{"compound": "Hf3AuN", "space_group": "Cmcm, orthorhombic", "method": "DFT-HSE06", "calculated band-gap energy [eV]": 0.00}
{"compound": "DySiO", "space_group": "R-3m, rhombohedral", "method": "DFT-HSE06", "remark": "4f levels left out", "calculated band-gap energy [eV]": 1.17}
{"compound": "CaAg2SnSe4", "space_group": "I-4, tetragonal", "method": "DFT-HSE06", "calculated band-gap energy [eV]": 1.57}
{"compound": "In2SbP", "space_group": "P-4m2", "method": "DFT-HSE06", "calculated band-gap energy [eV]": 0.33}
{"compound": "triclinic tin(II) pyrophosphate", "method": "DFT-HSE06", "calculated band-gap energy [eV]": 4.44}
{"compound": "BaSm4Si3O12Se", "space_group": "P-6, hexagonal", "method": "DFT-HSE06", "remark": "4f levels left out", "calculated band-gap energy [eV]": 3.56}
{"compound": "Na2AsS3", "space_group": "P21/c, monoclinic", "method": "DFT-HSE06", "calculated band-gap energy [eV]": 2.93}
{"compound": "Hf3Ni4As4", "space_group": "Immm, orthorhombic", "method": "DFT-r2SCAN", "calculated band-gap energy [eV]": 0.00}
{"compound": "wolframite-type magnesium molybdate", "method": "evGW0", "calculated band-gap energy [eV]": 4.84, "experiment": "MgMoO4 (C2/m): band gap 4.97 eV (single crystal, optical absorption edge)"}
{"compound": "La3YTi4O14", "space_group": "R-3m", "method": "DFT-HSE06", "calculated band-gap energy [eV]": 4.48}
{"compound": "wolframite-type indium vanadate", "space_group": "P2/c, monoclinic", "method": "DFT-HSE06", "calculated band-gap energy [eV]": 3.13}
{"compound": "NiSbS", "space_group": "P213", "method": "DFT-HSE06", "calculated band-gap energy [eV]": 0.00, "experiment": "band gap 0 eV (metallic, no gap)"}
{"compound": "Tm2AlTe", "space_group": "Cmcm, orthorhombic", "method": "DFT-r2SCAN", "remark": "4f levels left out", "calculated band-gap energy [eV]": 0.00}
{"compound": "SiSe (silicon monoselenide)", "space_group": "Cmc21, orthorhombic", "method": "an optimally tuned hybrid with spin-orbit coupling", "calculated band-gap energy [eV]": 1.29}
{"compound": "Pb2InI5", "space_group": "I4/mcm, tetragonal", "method": "r²SCAN+rVV10", "calculated band-gap energy [eV]": 2.05}
{"compound": "ThTi2O6 (thorium titanate)", "space_group": "C2/c, monoclinic", "method": "DFT-r2SCAN", "calculated band-gap energy [eV]": 3.66}
{"compound": "rock-salt MgS", "space_group": "Fm-3m", "method": "DFT-HSE06", "calculated band-gap energy [eV]": 3.82}
{"compound": "ordered Mg0.25Cd0.75S", "space_group": "Pmn21, orthorhombic", "method": "r²SCAN+rVV10", "calculated band-gap energy [eV]": 2.18}
{"compound": "BaCdSiSe4", "space_group": "Ama2, orthorhombic", "method": "DFT-HSE06", "calculated band-gap energy [eV]": 3.13}
{"compound": "ordered Ge0.875Si0.125F4", "space_group": "I-43m, cubic", "method": "DFT-HSE06", "calculated band-gap energy [eV]": 7.96}
{"compound": "Tl2GeO3", "space_group": "Cmc21, orthorhombic", "method": "DFT-HSE06", "calculated band-gap energy [eV]": 3.33}
{"compound": "LiSnSe2", "space_group": "R-3m, rhombohedral", "method": "DFT-HSE06", "calculated band-gap energy [eV]": 0.00}
{"compound": "MgGeBr4", "space_group": "P2/m, monoclinic", "method": "DFT-HSE06", "calculated band-gap energy [eV]": 3.52}
{"compound": "Mg2SnSe4", "space_group": "Pnma", "method": "r²SCANh", "calculated band-gap energy [eV]": 2.51}
{"compound": "Ta13W3", "space_group": "Amm2, orthorhombic", "method": "DFT-r2SCAN", "calculated band-gap energy [eV]": 0.00}
{"compound": "ordered Mg0.2Zn0.8O", "space_group": "P3m1, trigonal", "method": "DD-r²SCANH with spin-orbit coupling", "calculated band-gap energy [eV]": 3.78, "experiment": "Mg0.2Zn0.8O (alloy, wurtzite, P63mc): optical gap 3.75 eV (film, 300 K, nominal composition, Mg fraction 0.1725 by EDX, Tauc plot of absorption)"}
{"compound": "Cs2ZrO3 (caesium zirconate)", "space_group": "Cmcm, orthorhombic", "method": "DD-RSH-CAM with spin-orbit coupling", "calculated band-gap energy [eV]": 7.15}
{"compound": "BaSBr", "space_group": "Immm, orthorhombic", "method": "DFT-HSE06", "calculated band-gap energy [eV]": 3.43}
{"compound": "Zn2NCl", "space_group": "Pna21, orthorhombic", "method": "DFT-HSE06", "calculated band-gap energy [eV]": 3.61, "experiment": "band gap 3.21 eV"}
{"compound": "VWSe4", "space_group": "P-6m2", "method": "DFT-r2SCAN", "remark": "without spin-orbit coupling", "calculated band-gap energy [eV]": 0.09}
{"compound": "zinc blende beryllium sulphide", "space_group": "F-43m, cubic", "method": "DFT-HSE06", "calculated band-gap energy [eV]": 4.07, "experiment": "band gap 5.5 eV"}
{"compound": "TiSn7O16", "space_group": "Immm, orthorhombic", "method": "DD-r²SCANH with spin-orbit coupling", "calculated band-gap energy [eV]": 4.36}